With GFN1-xTB (tight binding), we obtain for an isolated sheet of niobium molybdenum sulfide (NbMoS₄) (uniaxial ΔL/L0 = +0.75% along the in-plane direction orthogonal to a shortest lattice vector) a theoretical bandgap of 0.00 eV.
With HSE06@PBE, we obtain for GaB5N3As3 (P-6m2) a theoretical bandgap of 0.71 eV.
With DFT-PBEsol, we obtain for molybdenum zirconium titanium silicide (MoZr₂TiSi₈) (Amm2, #38) (under +1.2% shear between [100] and [001]) a theoretical bandgap of 0.00 eV.
With GFN1-xTB (tight binding), we obtain for Mo₄SSe₇ (Cm, #8) (at a pressure of 3 GPa) a theoretical bandgap of 1.01 eV.
Calculations on Ga₂PAs (Pmn2₁, #31) with DFT (LDA) yield a theoretical bandgap of 0.76 eV. In the lab, Ga2PAs (alloy, F-43m) shows a band gap of 2.0 eV (300 K).
With DFT-PBE, we obtain for Mg4As2O9 (P-3c1) (-3.6% biaxial strain in the (0001) plane) a theoretical bandgap of 3.47 eV.
With DFT-PBE, we obtain for Ga₃Al₂N₃Sb₂ (R3m, #160) a theoretical bandgap of 0.00 eV.
Calculations on lead zinc selenide (PbZnSe₂) (P3m1, #156) with HSE06@PBE yield a theoretical bandgap of 1.07 eV.
With DFT-PBEsol, we obtain for AlVO4 (I41/a) a theoretical bandgap of 1.84 eV.
With GFN1-xTB (tight binding), we obtain for W₆ZnSiSe₆ (P6̄, #174) (at a pressure of 6 GPa) a theoretical bandgap of 0.00 eV.
With PBE0@PBE, we obtain for MgAlSe₂I (P2/m, #10) (under +1.8% shear between [001] and [010]) (remark: doubtful: the k-points may have missed a band edge, or a crossing of bands) a theoretical bandgap of 2.62 eV.
With DFT (LDA), we obtain for intermetallic YSn₃ (Fm3̄m, #225) (at a pressure of 1 GPa) a theoretical bandgap of 0.00 eV.
Calculations on CdHgZn2Se4 (P3m1) (-1% biaxial strain in the (11-20) plane) with RPBE yield a theoretical bandgap of 0.26 eV.
With HSE06@PBE, we obtain for magnesium tin oxide (MgSnO₃) (R3̄, #148) (ordered, space group R3̄, 38% unlike pairs) a theoretical bandgap of 3.28 eV. When MgSnO3 (phase not stated) is measured, the optical gap is 3.38 eV (film, direct allowed, spray-deposited from 1:1 Mg:Sn solution, annealed at 500 C, Tauc plot).
With HSEsol, we obtain for Li₃SbO₄ (I4/mmm, #139) (+0.8% (001) biaxial strain) a theoretical bandgap of 3.46 eV.
With DFT-PBEsol, we obtain for intermetallic ZrNbFe₂ (Amm2, #38) a theoretical bandgap of 0.00 eV.
With DFT-PBEsol, we obtain for Zr₄Al₂CN (P3̄m1, #164) (under uniaxial strain of -1.5% in the [112̄0] direction) a theoretical bandgap of 0.00 eV.
Calculations on Nb₃AsP₂ (Imm2, #44) (under uniaxial strain of -1% in the [100] direction) with BLYP yield a theoretical bandgap of 0.00 eV.
With DFT-PBE, we obtain for sodium tin lead iodide (Na₂SnPbI₆) (P4/m, #83) a theoretical bandgap of 1.12 eV.
With HSE06@PBE, we obtain for defect chalcopyrite ZnGa₂Se₄ (-1% (001) biaxial strain) a theoretical bandgap of 2.41 eV. In the lab, unstrained ZnGa2Se4 (defect chalcopyrite, I-4) shows a band gap of 2.2 eV (298 K, approximate).
With DFT-PBEsol, we obtain for a sheet of PbSnGeS4 a theoretical bandgap of 0.00 eV.
Calculations on HfReS₂Se₂ (P6̄m2, #187) (+1.2% (0001) biaxial strain) with PBE+D3(BJ) yield a theoretical bandgap of 0.00 eV.
Calculations on intermetallic La₃Tl (Pm3̄m, #221) (-2.4% (001) biaxial strain) with DFT (r2SCAN) yield a theoretical bandgap of 0.00 eV. Experiment gives unstrained La3Tl (L1_2, AuCu3 type, Pm-3m) a band gap of 0 eV (a metal, no gap).
Calculations on In₂SbP (P4̄m2, #115) (fixed In₂AsP cell) with PBE0 yield a theoretical bandgap of 1.32 eV.